Calculated properties

Ba4SnSb in I4mm; r2SCAN+rVV10; K$_0$ 24 GPa
Au1 Ni2 O6 Te1 in P1; r2SCAN+U; K$_0$ 143 GPa
dicalcium nitride in R$\bar{3}$m; vdW-DF-cx; volume per atom 23.2 Å^3/atom [measured: volume = 24.02 Å³/atom (298 K, diffraction)]
Al13 Fe3 in R3c; DFT-r2SCAN; lowest principal value of ρ$_e$-ph at 300 K from the r2SCAN functional 119.74 μΩ cm
S2 Sc3 Se1 in P6$_3$/mmc, spin-orbit: if heavy; linear response in r2SCAN; λ$_{ep}$ (r2SCAN, with any SOC correction) 0.62
Br2 Ni5 O12 S4 in P$\bar{1}$, gap: HSE06, wavelength: 193, period: 100, width: 30, height: 150; r2SCAN+U with the gap of HSE06, with independent particles; n (film, λ = 193 nm) 2.10; imaginary part of the film's refractive index at 193 nm 0.25
Al2 Si1 Te1 in I$\bar{4}$2d, temperature: 300; Boltzmann equation in PBEsol; PBEsol-BTE ⟨κ$_{lat}$⟩ at 300 K 13.50 W/(m·K); lattice thermal conductivity along the least conductive direction at 300 K (BTE, PBEsol) 11.99 W/(m·K); ratio of highest to lowest directional lattice thermal conductivity at 300 K from the Boltzmann transport equation with PBEsol 1.19; mean relative phonon linewidth at 300 K (BTE, PBEsol) 0.87 %; ratio of off-diagonal to total phonon thermal conductivity at 300 K in a PBEsol BTE calculation 0.81 %
orthorhombic CaZrO3 in Pnma; perturbation theory (r2SCAN); electronic dielectric constant supplied to AMSET 4.3
NiWO4 in P2/c; r2SCAN+U; lowest Γ-point optical vibrational wavenumber 99 1/cm
β-molybdenum diboride; DFT-r2SCAN; ρ$_{ph}$(300 K) along the most conductive axis 6.47 μΩ cm
Hg2 Se3 Zn1 in Imm2, temperature: 300; Boltzmann equation in the hybrid HSE06 (remark: k-mesh untested); average lattice thermal conductivity at 300 K from the Boltzmann transport equation (HSE06) 1.31 W/(m·K); lowest principal lattice thermal conductivity (LTC) at 300 K from an HSE06 phonon BTE calculation 1.07 W/(m·K); ratio of largest to smallest principal lattice thermal conductivity at 300 K from the phonon Boltzmann equation at the HSE06 level 1.56
Cu2 Ga1 Hf1 in P6$_3$/mmc, (11$\bar{2}$2) facet; DFT-r2SCAN; surface energy 2.03 J m⁻²